Measurements on unstrained NaMgAs (P4/nmm) find a = 4.422, c = 7.138 Å (diffraction). With PBEsol, we obtain for NaMgAs in P4/nmm, #129 (-1% biaxial strain in the (001) plane) a lattice constant a of 4.332 Å, a lattice constant c of 7.161 Å, a density of 3.020 g/cm³, a mean distance to the nearest neighbour of 2.774 Å, a shortest distance from Na to its first shell of neighbours of 2.969 Å and a longest distance from Na to its first shell of neighbours of 3.615 Å. With PBEsol, we obtain for GaAlN2 in R3m a lattice constant a of 3.138 Å, a lattice constant c of 30.74 Å, a density of 4.740 g/cm³ and a mean distance to the nearest neighbour of 1.910 Å. Measurements on unstrained Li3P (Na3As type, P63/mmc) find a density of 1.43 g/cm³ (298 K). Measurements on unstrained Li3P (P63/mmc) find a = 4.254 Å (293 K, powder X-ray diffraction). With PBEsol, we obtain for hexagonal lithium phosphide in P6$_3$/mmc, #194 (+0.5% biaxial strain in the (11-20) plane) a lattice constant a of 4.216 Å, a lattice constant c of 7.546 Å, a density of 1.486 g/cm³, a mean distance to the nearest neighbour of 2.466 Å, a shortest distance from P to its first shell of neighbours of 2.428 Å and a longest distance from P to its first shell of neighbours of 2.746 Å. Measurements on Li (Fm-3m) find a = 4.388 Å (γ, fcc, cold worked, below -201 C) and a density of 0.5445 g/cm³ (ccp, 78 K). With PBEsol, we obtain for Li in Fm-3m a lattice constant a of 4.308 Å, a density of 0.577 g/cm³, a mean distance to the nearest neighbour of 3.046 Å and a mean distance from Li to its 12 nearest neighbours of 3.046 Å. Measurements on AlAs (F-43m) find a = 5.661 Å (zincblende, 298 K) and a density of 3.729 g/cm³ (300 K). With PBEsol, we obtain for aluminum arsenide (AlAs) a lattice constant a of 5.681 Å, a density of 3.692 g/cm³, a mean distance to the nearest neighbour of 2.460 Å and a mean distance from As to its 4 nearest neighbours of 2.460 Å. As measured, KF (Fm-3m) at ambient pressure has a = 5.33 Å. As measured, KF (carobbiite, Fm-3m) at ambient pressure has a density of 2.48 g/cm³. With PBEsol, we obtain for potassium fluoride (KF) in Fm-3m, #225 (at 6 GPa) a lattice constant a of 5.077 Å, a density of 2.949 g/cm³, a mean distance to the nearest neighbour of 2.538 Å, a shortest distance from F to its first shell of neighbours of 2.538 Å, a longest distance from F to its first shell of neighbours of 2.538 Å and a change in volume of -12.10 %. In the lab, LiZnAs (F-43m) shows a = 5.924 Å (fluorite) and a density of 4.58 g/cm³ (zincblende). With r²SCAN, we obtain for half-Heusler LiZnAs in F-43m a lattice constant a of 5.907 Å, a density of 4.746 g/cm³ and a mean distance to the nearest neighbour of 2.558 Å. Calculations on AlBN$_2$ in P-4m2, #115 with PBEsol yield a lattice constant a of 2.796 Å, a lattice constant c of 4.126 Å, a density of 3.389 g/cm³ and a mean distance to the nearest neighbour of 1.693 Å.